First-principles data

Formula, Space group, experiment, Method, Result
Mg₂MnWO₆, "R3, no. 146", -, r2SCAN+U, maximum on-site magnetic moment 4.09 μ_B; saturation magnetisation μ_0M_s 0.00 T; energetic preference for ferromagnetism over the lowest-lying alternative ordering -3 meV per magnetic atom
Ti₂TaO₆, "C2/m, no. 12", -, r2SCAN+U, volumetric mass density 6.42 g/cm^3; energy relative to competing phases 47 meV/atom
YMnCo₄, "F4̄3m, no. 216", -, DFT-r2SCAN, maximum on-site magnetic moment 3.95 μ_B; saturation magnetisation μ_0M_s 1.40 T; modulus of the electron spin polarization P(E_F) 77 %; energetic preference for ferromagnetism over the lowest-lying alternative ordering 99.2 meV per magnetic atom
B2 NaCl, Pm-3m, "NaCl (halite, Fm-3m): formation enthalpy -411.15 kJ/mol (298 K)", DFT-PBE, heat of formation -1.69 eV atom⁻¹
NaBiTi2O6, Cmc21, -, r2SCAN+rVV10, incompressibility 82 GPa
disulfur dibromide, "Aea2, no. 41", -, r2SCAN+D4, volumetric mass density 3.14 g/cm^3; energy relative to competing phases -21 meV/atom
Cu3O4, Cmmm, -, r2SCAN+rVV10, magnetic moment 0.14 μB per atom
cubic zirconium oxide, -, -, DFT-HSE06, magnetic moment 0.00 μB per atom
Cu₂Be, "I4/mcm, no. 140", -, DFT-r2SCAN, G 61 GPa; Young's modulus E 161 GPa
RbNa₂ScF₆, "R3c, no. 161", -, DFT-r2SCAN, atomic volume 15.0 Å^3/atom
Li₂MnO₂, "Immm, no. 71", -, r2SCAN+rVV10, magnetic moment 0.00 μB per atom
K₂ZnP₂, "Cmc2₁, no. 36", -, DFT-r2SCAN, heat of formation -0.52 eV atom⁻¹
beta-lithium nitride, -, -, "r2SCAN, under hydrostatic pressure", hydrostatic bulk modulus 72 GPa
manganic phosphate, "C2/c, no. 15", -, r2SCAN+U+rVV10, magnetic moment 0.00 μB per atom
LaBi₂O₄Cl, "P4/mmm, no. 123", "LaBi2O4Cl (P21/c): band gap 2.79 eV (powder, optical absorption edge)", r2SCANh, calculated direct gap E_g^dir 2.78 eV; volumetric mass density 7.67 g/cm^3; energy relative to competing phases -37 meV/atom
ScNiAl, "P4₁22, no. 91", -, DFT-r2SCAN, atomic volume 15.4 Å^3/atom